Simulation summary

crystal, space group, experiment, method, remark, formation enthalpy [eV atom⁻¹]
rhombohedral C2MoV, R-3m, -, r²SCAN, -, -0.26
rhombohedral Al4C3, R-3m, "formation enthalpy = -209 kJ/mol, or -0.309 eV/atom (298 K)", GGA-PBEsol, -, -0.10
cubic AlCu2Mo, F-43m, -, GGA-PBEsol, -, 0.19
anatase O2Ti, -, "formation enthalpy = -938.7 kJ/mol (anatase, 298 K)", LDA, doubtful: it includes the strain energy of another functional's geometry, -3.39
hexagonal CMoNbSi, P-6m2, -, r²SCAN, -, -0.39
ScCuSn, F-43m, -, LDA, -, -0.63
BaAlGeH, P3m1, -, GGA-PBEsol, -, -0.57
rhombohedral ClCsO3, R3m, formation enthalpy = -407 kJ/mol (hexagonal), MS2, -, -0.68
scheelite SrWO4, I41/a, formation enthalpy = -398.3 kcal/mol (298 K), r²SCAN, doubtful: it includes the strain energy of another functional's geometry, -2.90
tetragonal GeMoSi3W, P4mm, -, GGA-PBE, -, -0.31
MgZnSe2, P3m1, -, rSCAN, -, -1.14
cubic CTa, -, formation enthalpy = -143.6 kJ/mol (298 K), GGA-PBEsol, -, -0.67
Ge3C, P-4m2, -, AM05, -, 0.55
tetragonal C4Nb2TaV, I-4m2, -, GGA-PBEsol, -, -0.58
stishovite (O2Si), -, "formation enthalpy = -874.4 kJ/mol (stishovite, 298 K)", LDA, -, -3.15
CaMg2Bi2, P-3m1, -, GGA-PBEsol, -, -0.57
delta-AlLiO2, -, "AlLiO2 (phase not stated): formation enthalpy = -1188.7 kJ/mol, or -3.0799 eV/atom (298 K)", MACE-MPA-0 (machine-learned potential), -, -2.81
tetragonal Cd2HgSSe2, I-4m2, -, PW91, doubtful: it includes the strain energy of another functional's geometry, -0.50
rock-salt HfC, Fm-3m, "formation enthalpy = -208 kJ/mol, or -1.078 eV/atom (298 K)", r²SCAN, -, -1.14
trigonal GeMgN2, P3m1, -, r²SCAN, doubtful, -0.55
Al3PSb2, Imm2, -, LDA, -, -0.27
tetragonal InNb, I41/amd, -, PET-MAD-S 1.6 (machine-learned potential), -, 0.01
tetragonal C4Hf2NbTa, P4/mmm, -, MACE-MPA-0 (machine-learned potential), -, -0.84
TlBiTeSe, C2/m, -, GGA-PBE, -, -0.37
trigonal GaInN2, P3m1, -, LDA, -, -0.39
tetragonal GeSiSn2, P-4m2, -, GGA-PBEsol, -, 0.09
tetragonal AsBeLi, P4/nmm, -, PET-OMat-S (machine-learned potential), -, -0.49
LiMgPdCd, F-43m, -, GGA-PBEsol, -, -0.45
GaIn2P3, P3m1, -, LDA, -, -0.25
LiMgPdSb, F-43m, -, PET-OMAD-S (machine-learned potential), -, -0.60
cubic Cu2LiSi, Fm-3m, -, GGA-PBEsol, -, -0.25
tetragonal CoGe2Ni, P4/mmm, -, PET-OMat-S (machine-learned potential), -, -0.03